First-principles data

Zr4HfC4 (I4/m, No. 87)
functional: DFT-r2SCAN
formation energy per atom: -0.94 eV atom⁻¹

LiPdGa2 (Fm-3m)
functional: r2SCAN+rVV10
volume per atom: 14.1 A^3/atom
experiment: volume = 13.87 Å³/atom (diffraction)

V2TiO7 (Pa-3, No. 205)
functional: r2SCANh
net magnetization: 0.00 Bohr magnetons per atom

beryllium silicate (R-3, No. 148)
functional: r2SCAN+rVV10
volume per atom: 8.8 A^3/atom
experiment: volume = 8.82 Å³/atom (diffraction)

Al4Y4O11 (112) (P1, No. 1)
functional: DFT-r2SCAN
specific surface energy: 1.56 J m⁻²

Al3FeSc3Ge2 (P-62m, No. 189)
functional: r2SCAN+DMFT at 600 K with a fixed double counting, paramagnetic
paramagnetic DMFT band gap: 0.0 eV
DMFT mass renormalization: 1.08
largest equal-time local moment along one axis in DMFT: 1.68 μB
max. long-lived local moment mz (DMFT, PM phase): 0.11 μB

wakefieldite (yttrium orthovanadate), (310) facet
functional: DFT-r2SCAN
specific surface energy: 0.81 J m⁻²

Cu2Y3 (101) (Cmmm, No. 65)
functional: DFT-r2SCAN
specific surface energy: 1.17 J m⁻²

Y6As5Te (C2/m, No. 12)
functional: DFT-r2SCAN
modulus of rigidity: 55 GPa
Young's modulus (Y): 134 GPa

pyrite-type MgSe2
functional: the RPA on formation and cohesion (on r2SCAN's orbitals)
atomisation energy per atom within the random phase approximation (RPA): 3.11 eV atom⁻¹
ΔEf^RPA: -1.07 eV atom⁻¹

HZO (P-1, No. 2)
functional: r2SCAN+rVV10
modulus of rigidity: 99 GPa
Young's modulus (Y): 251 GPa

antiperovskite InCo3N
functional: DFT-r2SCAN
density: 9.10 g/cm^3
energy relative to competing phases: 41 meV/atom
cohesive energy: 4.27 eV atom⁻¹
DOS at EF: 0.31 per eV per atom